DFT results

Crystal & Space group & System & Method & Result & observed \\
\hline
Cu$_{4}$Ti$_{3}$ & I4/mmm, No. 139 & face: (1 0 7) & a learned potential, on slabs that it relaxed and DFT didn't & area-weighted surface energy of the Wulff shape (MLIP-relaxed slabs, no DFT relaxation) 2.339 J/m²; relative area of the predominant {hkl} family on the equilibrium crystal shape (ECS), from MLIP-optimized slabs without DFT reoptimization 22 %; Wulff shape flatness (MLIP-relaxed slabs, no DFT relaxation) 1; Wulff shape elongation (MLIP-relaxed slabs, no DFT relaxation) 1; equilibrium morphology sphericity (slabs optimised by ML potential, not by DFT) 0.97; area fraction of {107} facets in the Wulff shape (MLIP-relaxed slabs, no DFT relaxation) 20 % & - \\
GaVNi$_{2}$ & Fm-3m, No. 225 & - & r2SCAN & density ρ 8.36 g cm⁻³; energy above the convex hull of competing phases 15 meV/atom; cohesive energy 4.51 eV atom⁻¹; density of states at the Fermi energy 0.71 per eV per atom & - \\
Sn$_{2}$Ti$_{5}$N$_{3}$ & R-3m, No. 166 & dilute B dopant & r2SCAN & solution energy of B on the N site -1.30 eV; E$_{sol}$(B_N) at the solubility limit 0.02 eV; change in supercell volume on replacing one nitrogen atom with boron 3.6 Å3 & - \\
PdTiSi(210) slab & Pnma, No. 62 & - & r2SCAN & surface energy per unit area 1.9 J/m² & - \\
Mn$_{3}$Ge$_{5}$Br$_{16}$ & C2/m, No. 12 & - & HSE06 & calculated smallest direct gap 3.53 eV; calculated SOC-corrected band gap 3.41 eV; density ρ 3.80 g cm⁻³; energy above the convex hull of competing phases 30 meV/atom & - \\
L12-ordered Pt$_{3}$Co & - & - & r2SCAN & net magnetization 0.8 μB per atom & saturation moment per atom 0.61 μB \\
ordered Na$_{2}$Se$_{0.5}$S$_{0.5}$(101) slab & P4/mmm, No. 123 & - & r2SCAN+rVV10 & semi-local DFT electron affinity (EA) 1.17 eV; ionization potential (semilocal DFT) 4.14 eV & - \\
WBi$_{2}$O$_{6}$ & Aea2, No. 41 & - & G₀W₀@r2SCAN & calculated fundamental band gap from G₀W₀ 3.43 eV & - \\